| crystal | space group | system | method | remark | result | measured |
|---|---|---|---|---|---|---|
| RhCs4O4 | C2/m, no. 12 | - | r2SCAN | doubtful | me* 3.05 m0 | - |
| Sc6Mg2N | Fm-3m, no. 225 | - | LDA | - | calculated band gap Eg 0.00 eV | - |
| InCr6P | Pm-3, no. 200 | - | HSE06 | - | electronic DOS in a window of about ±0.2 eV centered on the Fermi energy 0.410 states/eV per atom; Hill shear modulus 95.90 GPa; VRH-averaged elastic modulus E 245.5 GPa; elastic stiffness coefficient c11 306.0 GPa; elastic stiffness coefficient c12 126.1 GPa; elastic stiffness coefficient c44 100.1 GPa | - |
| Lu6PdIn2 | P-62m | on the lattice of Y6PdIn2 | LAK | - | calculated band gap Eg 0.00 eV | - |
| CaBeO2 | I-42d, no. 122 | - | PBEsol | - | cell volume per atom 10.1 A^3/atom | - |
| A15 PtV3 | - | - | MS1 | - | electronic DOS in a window of about ±0.2 eV centered on the Fermi energy 1.302 states/eV per atom | - |
| AgCo2Hf2 | P4/mbm, no. 127 | - | PET-OMat-S (machine-learned potential) | - | cell volume per atom 16.2 A^3/atom | - |
| In3NAsSb | Cm, no. 8 | Cm ordering, 67% unlike pairs | r2SCAN | - | cell volume per atom 25.3 A^3/atom | - |
| AgSeO3 | P2_1/m, no. 11 | - | r2SCAN | - | Hill shear modulus 36.77 GPa; VRH-averaged elastic modulus E 95.64 GPa; ν (Hill average) 0.301; speed of sound (longitudinal, polycrystalline) 4.530 km/s; transverse sound velocity vt of the polycrystalline aggregate 2.418 km/s | - |
| In2Si2O7 | C2/m, no. 12 | ε_[001] = -0.8%, uniaxial | HSE06 | - | calculated Eg^dir 4.809 eV; energy difference ΔE with respect to the unstrained lattice 0.427 meV per atom; stress along the uniaxial loading direction (positive for tension) -1.268 GPa | - |
| Bi2Sb4Se9 | P-1, no. 2 | - | rev-vdW-DF2 | - | E_form -0.31 eV/atom | - |
| GaIn2SbAs4 | I-42m, no. 121 | - | r2SCAN | - | E_form -0.15 eV/atom | - |
| Ti2RuNiAs2 | I-42d | - | PBEsol | - | E_form -0.74 eV/atom | - |
| Sc3SnO2 | P63/mmc | - | HSE06 | - | bulk elastic modulus 128 GPa | - |
| CrHf5N6 | C2/m, no. 12 | - | SevenNet-0 (machine-learned potential) | not the ground state | cell volume per atom 11.3 A^3/atom | - |
| Ni2Pt7 | P-31m, no. 162 | AFM, alternating (11-20) planes | MS-PBEl | - | magnetization M 0.00 Bohr magnetons per atom | - |
| Fe2Ta4B | Fd-3m, no. 227 | - | PBE | - | cell volume per atom 14.6 A^3/atom | - |
| Sc2CdCs4Cl12 | R-3m, no. 166 | - | DD-r²SCANH | - | calculated Eg^dir 6.728 eV | - |
| alpha′-Ag3In | Pm-3m | +2.4% uniaxial strain along [111] | HSE06 | - | calculated band gap Eg 0.00 eV | - |
| Ta3WGe3 | R3m | - | r2SCAN | doubtful | electronic DOS in a window of about ±0.2 eV centered on the Fermi energy 0.797 states/eV per atom | - |
| C6H10N2O4 | Ibam, no. 72 | under an applied pressure of 1.5 GPa | rVV10 | - | cell volume per atom 7.6 A^3/atom | C6H10N2O4 (Ibam) at ambient pressure: volume 8.17 Å³/atom (293 K, diffraction) |
| Ag2UGe2 | I4/mmm, no. 139 | - | SevenNet-0 (machine-learned potential) | - | Hill shear modulus 24.42 GPa; VRH-averaged elastic modulus E 66.64 GPa; elastic stiffness coefficient c11 111.7 GPa; elastic stiffness coefficient c12 75.81 GPa; elastic stiffness coefficient c13 65.51 GPa; elastic stiffness coefficient c33 103.2 GPa | - |
| Cd2OTe | I-42d, no. 122 | ε_biax = +1.5% in the (100) plane, all other strains zero | r2SCAN | doubtful: the gap is so narrow that the bands may be crossed or inverted | calculated band gap Eg 0.02 eV | - |
| Rh2Nb | Fd-3m, no. 227 | lattice fixed to that of NbCo2 | r2SCAN | - | nearest-neighbor distance averaged over all atoms 2.495 Å; average distance from the Rh site to its 6 nearest neighbors 2.360 Å | - |
| CaB4O7 | Cmcm | - | SevenNet-0 (machine-learned potential) | - | Hill shear modulus 95.72 GPa; VRH-averaged elastic modulus E 243.5 GPa; ν (Hill average) 0.272; speed of sound (longitudinal, polycrystalline) 9.784 km/s; transverse sound velocity vt of the polycrystalline aggregate 5.475 km/s; elastic-constant Debye temperature TD 890.3 K | - |
| Co8Pt | I4/mmm, no. 139 | - | EAM (force field) | - | elastic stiffness coefficient c44 92.68 GPa; ν (Hill average) 0.358; speed of sound (longitudinal, polycrystalline) 4.874 km/s; transverse sound velocity vt of the polycrystalline aggregate 2.295 km/s; elastic-constant Debye temperature TD 341.3 K | - |
| ZnAgLaSr | Cm, no. 8 | - | r2SCAN | - | electronic DOS in a window of about ±0.4 eV centered on the Fermi energy 0.865 states/eV per atom; relative energy E_rel (reference: Amm2 ordering) -2.975 meV per atom | - |
| Cu2GaLaCa2Se6 | Pm, no. 6 | - | HSE06 | - | ρ_calc 5.159 g/cm3; nearest-neighbor distance averaged over all atoms 2.647 Å; a-axis length 8.385 Å; unit-cell edge length b 4.005 Å; lattice parameter c 8.736 Å; ∠(a, c) of the conventional cell 102.5 degrees | - |
| C6H8B2O4 | P-1, no. 2 | (010) plane strained biaxially by +1.2% | rVV10 | - | me* 1.58 m0 | - |
| Ag3KCs2O6 | C2/m, no. 12 | - | HSE06 | - | calculated band gap Eg 2.21 eV | - |
| CoAsS | Pca21 | - | revTPSS | - | calculated Eg^dir 1.185 eV | - |
| W3MoSi2 | Fmm2 | -1% uniaxial strain along [100] | r2SCAN | - | cell volume per atom 14.4 A^3/atom | - |